Formula	Space group	Case	Method	Remark	Result	observed
BiP$_2$S$_7$Tl$_2$	C2/c	-	DFT-PBE	-	volume 28 Å³/atom	volume 25.30 Å³/atom (175 K, diffraction)
thortveitite-type Mn$_2$O$_7$P$_2$	C2/m	-	r2SCAN0	-	calculated least direct gap 6.70 eV	-
zircon-type LuO$_4$P	I4$_1$/amd	-	BEEF-vdW	-	isotropic shear modulus 65.8 GPa; isotropic Young's modulus 170 GPa; isotropic Poisson's ratio 0.289; elastic constant C11 245 GPa; elastic constant C12 23.8 GPa; elastic constant C13 90.9 GPa	shear modulus 73.3 GPa (Hill average of elastic constants measured by Brillouin scattering), Young's modulus 192.1 GPa (Hill average of elastic constants measured by Brillouin scattering), Poisson's ratio 0.31 (Hill average of elastic constants measured by Brillouin scattering), C11 320 GPa (Brillouin scattering), C12 36 GPa (Brillouin scattering), C13 115 GPa (Brillouin scattering)
Pb$_3$Zr$_5$	P6$_3$/mcm	-	DFT-PBEsol	-	formation energy -0.3 eV/atom	formation enthalpy -404.8 kJ/mol (high-temperature direct synthesis calorimetry)
pyrite FeS2	Pa-3	-	RPBE	-	formation energy -0.3 eV/atom	formation enthalpy -175.5 kJ/mol, or -0.6063 eV/atom (powder, oxide melt solution calorimetry)
RbFeMo2O8	P-3m1	-	LAK	-	lattice constant a 5.710 Å; lattice constant c 7.401 Å	a = 5.69, c = 7.48 Å
B$_6$Nd	Pm-3m	-	vdW-DF2	-	lattice constant a 4.168 Å	a = 4.126 Å (CaB6 type, single crystal, X-ray diffraction)
CdCs$_2$Se$_8$Sn$_3$	P2$_1$2$_1$2$_1$	-	DFT-PBE	-	formation energy -0.7 eV/atom	-
akimotoite (MgSiO3)	R-3	-	RPBE	-	isotropic shear modulus 110 GPa; isotropic Young's modulus 273 GPa; isotropic Poisson's ratio 0.242; elastic constant C11 397 GPa; elastic constant C12 132 GPa; elastic constant C13 59.3 GPa	shear modulus 132 GPa (single crystal, Brillouin spectroscopy at room conditions), Poisson's ratio 0.24 (akimotoite), C11 472 GPa (ilmenite structure, 298 K), C12 168 GPa (ilmenite structure, 298 K), C13 70 GPa (ilmenite, single crystal); MgSiO3 (phase not stated): Young's modulus 90 GPa (ceramic)
Ag$_2$RbS$_4$Sb	P3$_2$21	-	vdW-DF-cx	-	volume 26 Å³/atom	volume 26.49 Å³/atom (diffraction)
monoclinic NiP$_2$	C2/c	using the r²SCAN-relaxed structure	r2SCAN with its own U and V	-	calculated band gap 0.8 eV	band gap 0.5 eV (monoclinic, polycrystal, thermal gap extrapolated to 0 K, resistivity vs temperature)
pyrite-type O$_2$Ru	-	-	r2SCAN+D3	-	volume 9 Å³/atom	O2Ru (P42/mnm): volume 10.45 Å³/atom (diffraction)
rock-salt ClRb	-	-	AM05	-	TO phonon at Γ 99.1 cm⁻¹	zone-centre TO phonon 119 cm⁻¹ (far-infrared spectroscopy)
mullite-type Bi$_2$Ga$_4$O$_9$	-	-	vdW-DF3-opt2	-	volume 13 Å³/atom	volume 12.27 Å³/atom (293 K, diffraction)
3C-CSi	-	-	RPBE	-	electronic permittivity 7.03	electronic permittivity 6.52 (3C)
chalcopyrite CuFeS$_2$	-	-	AM05	-	lattice constant a 5.165 Å; lattice constant c 10.180 Å	a = 5.29, c = 10.422 Å (chalcopyrite, tetragonal, 300 K, powder neutron diffraction)
rutile-type H$_2$Mg	-	using the r²SCAN-relaxed structure	evGW0	-	calculated band gap 6.7 eV	-
KP$_3$Si$_2$	C2/c	-	vdW-DF3-opt2	-	lattice constant a 10.145 Å; lattice constant b 10.145 Å; lattice constant c 20.976 Å; cell angle β 96.95 degrees	-
fcc Pb	-	-	DFT-PBEsol	-	volume 30 Å³/atom	volume 30.33 Å³/atom (diffraction)
bixbyite In$_2$O$_3$	-	-	PET-OMat (a learned potential that was trained on PBE), at its own relaxed structure and not DFT's	-	volume 14 Å³/atom	volume 12.94 Å³/atom (diffraction)
hcp Dy	P63/mmc	-	vdW-DF3-opt2	4f moments left out	net magnetic moment 0.0 μB/atom	saturation moment per atom 10.2 μB (0 K)
CoF$_2$	P4$_2$/mnm	-	r2SCAN+rVV10	-	spin moment of Co 2.58 μB	ordered moment 2.57 μB (for Co, at a low temperature)
CsCl-type ITl	Pm-3m	-	DFT-PBEsol	-	formation energy -0.6 eV/atom	ITl (Cmcm): formation enthalpy -30 kcal/mol
Au$_2$Nb	P6/mmm	-	B3LYP	-	volume 18 Å³/atom	volume 16.69 Å³/atom (diffraction)
α-MoO$_3$	Pnma	-	HSE06+D3	D3 may have made this false; without LO-TO splitting	highest zone-center phonon frequency 1107 cm-1	highest zone-centre phonon 994 cm⁻¹ (orthorhombic alpha, powder, micro-Raman)
Ba$_3$ClInS$_4$	I4/mcm	geometry from r2SCAN plus rVV10 nonlocal correlation	CAM-B3LYP	-	calculated band gap 6.7 eV	-
CsGdTe$_3$Zn	Cmcm	-	optB86b-vdW	in its own antiferromagnetic order	net magnetic moment 0.0 μB/atom	-
Fe$_2$O$_4$Yb	R-3m	-	DFT-PBEsol	-	lattice constant a 3.404 Å; lattice constant c 24.932 Å	a = 3.455 Å (Fe2O4Yb type, single crystal, X-ray diffraction)
antifluorite K$_2$O	-	-	vdW-DF3-opt2	-	formation energy -1.2 eV/atom	formation enthalpy -86.4 kcal/mol (anti-fluorite, 298 K)
orthorhombic O$_3$SrZr	Pnma	-	PBE+D3	-	lattice constant a 5.840 Å; lattice constant b 8.203 Å; lattice constant c 5.787 Å	a = 4.101 Å (perovskite, on the paper's own axes)
BaS$_2$Sn	P2$_1$/c	-	PBE+D3	-	formation energy -1.4 eV/atom	-
FK	Fm-3m	-	DFT-PBEsol	-	volume 19 Å³/atom	volume 19.11 Å³/atom (diffraction)